{"formula": "RhAuCu4", "sg": "F-43m, No. 216", "case": "neutral Au vacancy defect, 24-atom supercell", "xc": "r2SCAN", "mean outward shift of the defect site's first shell of neighbours [Å]": -0.033, "largest shift of a host atom [Å]": 0.072}
{"formula": "Ti5Si4", "sg": "P41212, No. 92", "case": "substitutional Ge impurity at the Si site (site 2 of 2), substitution level 1/16", "xc": "LDA", "density of states within about 0.4 eV of the Fermi level [states/eV per atom]": 0.646}
{"formula": "Ti3Cu4Al", "sg": "Pmm2", "xc": "OFR2", "density of states within about 0.4 eV of the Fermi level [states/eV per atom]": 0.668}
{"formula": "TiAl2", "sg": "Pmmn", "case": "(100) surface, 7.7 Å film", "xc": "LDA", "work function [eV]": 3.9}
{"formula": "Cu2PS4", "sg": "I-42m", "case": "(100) surface, 13.3 Å film", "xc": "r2SCAN", "density of states within about 0.2 eV of the Fermi level [states/eV per atom]": 0.849}
{"formula": "Mg2In3", "sg": "R-3m", "case": "(10-11) surface, 11.5 Å film", "xc": "PET-MAD-S 1.6 (machine-learned potential)", "surface energy [J/m2]": 0.6}
{"formula": "Ba2S", "sg": "P4/nmm, No. 129", "case": "neutral N in an interstitial position, 24-atom host supercell, Ba-rich regime", "xc": "PBEsol", "formation energy [eV]": -1.5}
{"formula": "Ni7AgAu4In4", "sg": "P-43m, No. 215", "xc": "r2SCAN", "volume [Å³/atom]": 15}
{"formula": "Ir2Co", "case": "film with its surfaces parallel to the (110) planes, ~9 Å thick ({100} of the parent cubic lattice)", "xc": "PBEsol", "density of states within about 0.2 eV of the Fermi level [states/eV per atom]": 1.337, "spin polarisation near the Fermi level [%]": -14.77, "largest spin moment on one atom [μB]": 1.229}
{"formula": "RhPt2Sn4(10-11) surface", "sg": "R-3m, No. 166", "case": "7.2 Å thick film", "xc": "PBEsol", "surface energy [J/m2]": 1.0}
{"formula": "Sn5SiGe4", "sg": "Cm, No. 8", "xc": "HSEsol", "remark": "doubtful: it includes the strain energy of another functional's geometry", "energy of mixing from SnGe and SnSi in the Cm structure [meV/atom]": 2.960}
{"formula": "BaCa2Mg9", "sg": "C2/m, No. 12", "case": "substitutional Cd impurity at the Mg site (site 2 of 3), substitution level 1/27", "xc": "r2SCAN", "density of states within about 0.4 eV of the Fermi level [states/eV per atom]": 0.584}
{"formula": "Al3SbAs2", "sg": "Imm2, No. 44", "xc": "PBEsol", "highest zone-centre vibration of the computed cell [cm⁻¹]": 350.4}
{"formula": "Rh3CuGa4", "sg": "I4/mmm", "case": "(100) surface, 10.1 Å film", "xc": "PBEsol", "work function [eV]": 4.9}
{"formula": "VCo3", "sg": "Pm-3m", "xc": "PBEsol", "lattice constant a [Å]": 3.466, "density [g/cm³]": 9.083, "mean distance to the nearest neighbour [Å]": 2.451, "shortest distance between two atoms [Å]": 2.451, "observed": "a = 3.562 Å (polycrystal, X-ray diffraction)"}
{"formula": "SnAs4S7", "sg": "Cm", "xc": "LDA", "theoretical band gap [eV]": 0.5}
{"formula": "Ti2Pt3Zn(100) surface", "sg": "C2/m, No. 12", "case": "4.1 Å thick film", "xc": "PBEsol", "work function [eV]": 4.2}
{"formula": "Rb4IrO4", "sg": "C2/m, No. 12", "case": "neutral O interstitial, 36-atom supercell", "xc": "r2SCAN", "theoretical widest gap near the Fermi level [eV]": 0.433, "theoretical gap between filled and empty levels [eV]": 0.377}
{"formula": "scandium monogermanide (ScGe)", "sg": "I41/amd, No. 141", "xc": "r2SCAN", "lattice constant a [Å]": 3.887, "lattice constant c [Å]": 20.20, "density [g/cm³]": 5.119, "mean distance to the nearest neighbour [Å]": 2.708, "shortest distance between two atoms [Å]": 2.653}
{"formula": "Ca3La2", "sg": "R-3m", "xc": "r2SCAN", "density of states within about 0.2 eV of the Fermi level [states/eV per atom]": 1.219}
{"formula": "CsCdVCl6", "sg": "P312, No. 149", "case": "neutral H in an interstitial position, 27-atom supercell", "xc": "WC", "net spin moment of the cell [μB]": 7, "largest spin moment on one atom [μB]": 2.132}
{"formula": "LaHf2Ir2", "sg": "I4/mmm, No. 139", "xc": "PBEsol", "density of states within about 0.2 eV of the Fermi level [states/eV per atom]": 0.829, "shear modulus (Hill average) [GPa]": 34.35, "Young's modulus (Hill average) [GPa]": 95.35, "elastic constant C11 [GPa]": 193.2, "elastic constant C12 [GPa]": 118.1, "elastic constant C13 [GPa]": 114.8}
{"formula": "HgZn2Te3", "sg": "Imm2, No. 44", "xc": "Stillinger-Weber (force field)", "lowest optical phonon at the zone centre (negative if imaginary) [cm⁻¹]": 54.12}
{"formula": "Ti2InN", "sg": "R-3m", "case": "(11-20) surface, 6.1 Å film", "xc": "r2SCAN", "surface energy [J/m2]": 1.8}